DFT results

MnNbO4 (I41md), element: Mn by PBEsol+U+V => mean linear-response U 7.52 eV, mean linear-response V (metal–ligand) 1.32 eV, fraction of d character at the top of the valence band in PBEsol+U+V 28 %
Fe2GeW4 (I4/mmm) by DFT (r2SCAN) => largest atomic magnetic moment 2.70 μ_B, μ_0M_s 0.59 T, unsigned degree of spin polarisation at E_F 26 %, energy of the lowest non-ferromagnetic order relative to the ferromagnetic state 17 meV per magnetic atom
zinc blende boron nitride by DFT (PBEsol) => volume 5.9 Å³ per atom; vs expt.: volume 5.91 Å³/atom (diffraction)
P4Sr3Y2 (C2/c) by DFT (r2SCAN) => formation energy -1.40 eV per atom
GaMn3Ti4 (Im-3m) by DFT (PBEsol) => net magnetic moment μ 0.11 μ_B/atom
MgZrS3 (R-3) by G0W0 with spin-orbit coupling => theoretical E_gap 2.70 eV
Cu3Ga2In3P2S6 (I-42m) by r2SCAN+rVV10 => bulk modulus 79 GPa
AlLa2Se5 (Pm), spin polarization neglected by r2SCAN+rVV10 => formation energy -1.78 eV per atom
Mn3V (Immm) by OFR2 => largest atomic magnetic moment 1.05 μ_B, μ_0M_s 0.47 T, unsigned degree of spin polarisation at E_F 38 %
tetradymite-type Sb2Te2Se (R-3m) by hybrid DFT (HSE06) => theoretical smallest valence-to-conduction band separation at the same k-point 0.35 eV; vs expt.: band gap 0.34 eV (296 K, optical transmission)
CrGeTm (I4/mmm) by DFT (r2SCAN) (remark: 4f moments left out) => net magnetic moment μ 0.00 μ_B/atom
CuO4Y2 (Cmce) by the RPA on the spins' coupling (on r2SCAN+U's orbitals) => energy of antiparallel relative to parallel spins in the random phase approximation -172 meV per magnetic atom, RPA superexchange coupling across one anion -43.0 meV
GaO4Zr (P-1) by DFT (r2SCAN) => net magnetic moment μ 0.00 μ_B/atom
copper antimony diselenide (Cmc21), (0 1 0) surface by DFT (r2SCAN) => E_vac − E_VBM 4.29 eV; vs expt.: CuSbSe2 (Pnma): ionisation energy 4.88 eV (hydrazine solution-processed film)
AlF3Mn2O2 (Cc) by r2SCAN+U => largest atomic magnetic moment 4.16 μ_B, μ_0M_s 0.00 T, energy of the lowest non-ferromagnetic order relative to the ferromagnetic state -21 meV per magnetic atom
LiZr2S3 (P6322), no spin by DFT (r2SCAN) => mass density 4.47 g/cm3, cohesion energy 5.40 eV per atom, electronic density of states at the Fermi level N(E_F) 0.204 per eV per atom